Ga5P2As3 (space group Imm2) was studied in HSE06@PBE, where its calculated direct band gap equals 1.764 eV. In experiments on GaAs0.6P0.4 (alloy, F-43m), the band gap is 1.91 eV (300 K).